Simulation summary

1. MnAg$_{2}$Sn (Fm$\bar{3}$m): AM05 electronic density of states near the Fermi level (within about 0.2 eV) 0.328 states/eV per atom, mean magnitude of the group velocity on the Fermi surface 7.169 10⁵ m/s, spin polarization near E$_{F}$ -35.49 %, largest atomic spin magnetic moment 4.144 μB
2. Ta$_{4}$Pd$_{3}$Au (Pm), -0.5% (100) biaxial strain: r2SCAN+SOC electronic density of states near the Fermi level (within about 0.2 eV) 0.658 states/eV per atom
3. AgZrPd$_{2}$ (P6$_{3}$/mmc): r2SCAN electronic density of states near the Fermi level (within about 0.2 eV) 0.467 states/eV per atom, Hill-averaged shear modulus G$_{H}$ 34.90 GPa, Hill Young's modulus E$_{H}$ 97.09 GPa, C11 206.8 GPa, C12 133.2 GPa, C13 109.2 GPa
4. Co$_{2}$In (P6$_{3}$/mmc): r2SCAN electronic density of states near the Fermi level (within about 0.2 eV) 0.921 states/eV per atom, spin polarization near E$_{F}$ -69.72 %, largest atomic spin magnetic moment 1.988 μB
5. Co$_{3}$CuAl$_{4}$ (P4/mmm), +2.4% [100] uniaxial strain: PBEsol electronic density of states near the Fermi level (within about 0.2 eV) 0.446 states/eV per atom, strain energy E$_{s}$ 4.051 meV/atom, uniaxial normal stress (compression negative) 4.130 GPa
6. La$_{3}$Ni$_{4}$Ga$_{2}$ (C2/m), +1.6% (100) biaxial strain: r2SCAN electronic density of states near the Fermi level (within about 0.2 eV) 0.738 states/eV per atom, strain energy E$_{s}$ 2.539 meV/atom, average in-plane normal stress (+ tensile, − compressive) 1.492 GPa
7. MnFe$_{2}$Pt$_{2}$Ni$_{5}$ (P4/mmm), -0.5% [100] uniaxial strain: PBEsol electronic density of states near the Fermi level (within about 0.2 eV) 1.281 states/eV per atom, spin polarization near E$_{F}$ -23.48 %, largest atomic spin magnetic moment 3.108 μB, strain energy E$_{s}$ 0.231 meV/atom, uniaxial normal stress (compression negative) -1.290 GPa
8. MnFePtNi$_{5}$ (Amm2): HSE06 electronic density of states near the Fermi level (within about 0.2 eV) 0.157 states/eV per atom, spin polarization near E$_{F}$ 29.57 %, largest atomic spin magnetic moment 3.928 μB
9. Ni$_{8}$N (Fm$\bar{3}$m), +1% [001] uniaxial strain: LDA electronic density of states near the Fermi level (within about 0.2 eV) 1.424 states/eV per atom, spin polarization near E$_{F}$ -36.94 %, largest atomic spin magnetic moment 0.568 μB
10. D03 Mn3Ga (Fm-3m), at 4 GPa: r2SCAN electronic density of states near the Fermi level (within about 0.2 eV) 0.576 states/eV per atom, mean magnitude of the group velocity on the Fermi surface 3.278 10⁵ m/s, spin polarization near E$_{F}$ 31.69 %, largest atomic spin magnetic moment 3.294 μB, enthalpy relative to the P63/mmc phase 56.74 meV/atom; vs measured: Mn3Ga (I4/mmm) at ambient pressure: ordered moment 2 μB (powder, for Mn, neutron diffraction)
11. Ti$_{5}$In$_{4}$ (I4/mmm), shear strain of +4.5% between the [100] and [001] directions: r2SCAN electronic density of states near the Fermi level (within about 0.2 eV) 0.645 states/eV per atom, strain energy E$_{s}$ 9.091 meV/atom, shear component of the stress tensor 3.351 GPa
12. Ta$_{2}$AgO$_{6}$ (P$\bar{1}$): LDA (remark: doubtful: a missing or small moment may come from starting with too little spin, or none) electronic density of states near the Fermi level (within about 0.2 eV) 0.292 states/eV per atom
13. BaZn$_{2}$Bi$_{2}$ (I4/mmm), +1% [110] uniaxial strain: revTPSS electronic density of states near the Fermi level (within about 0.2 eV) 0.257 states/eV per atom
14. Fe$_{3}$CoPtNi (P4mm): rMS-RPBEl electronic density of states near the Fermi level (within about 0.2 eV) 0.919 states/eV per atom, spin polarization near E$_{F}$ -70.93 %, largest atomic spin magnetic moment 3.012 μB
15. Au$_{2}$CuPbTe$_{4}$ (I$\bar{4}$2m): OFR2 electronic density of states near the Fermi level (within about 0.2 eV) 0.528 states/eV per atom
16. HfTi3Mo2Ge4 (Amm2): OFR2 electronic density of states near the Fermi level (within about 0.2 eV) 0.364 states/eV per atom
17. Tl4Se5Te (I4/m), at 2 GPa: PBEsol electronic density of states near the Fermi level (within about 0.2 eV) 0.526 states/eV per atom
18. Nb$_{3}$GaN (Cmcm), +1.6% (001) biaxial strain, out-of-plane dimension fixed: r2SCAN+SOC electronic density of states near the Fermi level (within about 0.2 eV) 0.475 states/eV per atom
19. Mo2Co5Rh (Amm2), +1% biaxial strain in the (010) plane: r2SCAN electronic density of states near the Fermi level (within about 0.2 eV) 0.646 states/eV per atom, spin polarization near E$_{F}$ 19.64 %, largest atomic spin magnetic moment 0.967 μB
20. HgI (mercurous iodide) (Pm$\bar{3}$m), P = 0.5 GPa: HSE06+D3(BJ) electronic density of states near the Fermi level (within about 0.2 eV) 0.278 states/eV per atom, mean magnitude of the group velocity on the Fermi surface 10.28 10⁵ m/s
21. Zr2InC MAX phase (P63/mmc): r2SCAN electronic density of states near the Fermi level (within about 0.2 eV) 0.264 states/eV per atom, Hill-averaged shear modulus G$_{H}$ 90.28 GPa, Hill Young's modulus E$_{H}$ 218.7 GPa, C11 265.8 GPa, C12 64.34 GPa, C13 61.36 GPa
22. Ta$_{2}$W$_{2}$Co (I4/mmm): LDA (remark: not the ground state) electronic density of states near the Fermi level (within about 0.2 eV) 1.050 states/eV per atom, largest atomic spin magnetic moment 0.000 μB
23. MnCdS$_{2}$ (P$\bar{4}$m2), at the lattice parameters of MnCoS$_{2}$: LDA (VWN) electronic density of states near the Fermi level (within about 0.2 eV) 0.903 states/eV per atom, mean magnitude of the group velocity on the Fermi surface 2.304 10⁵ m/s, spin polarization near E$_{F}$ -30.25 %, largest atomic spin magnetic moment 3.055 μB
24. ReRuIr4 (P2/m): TASK electronic density of states near the Fermi level (within about 0.2 eV) 0.707 states/eV per atom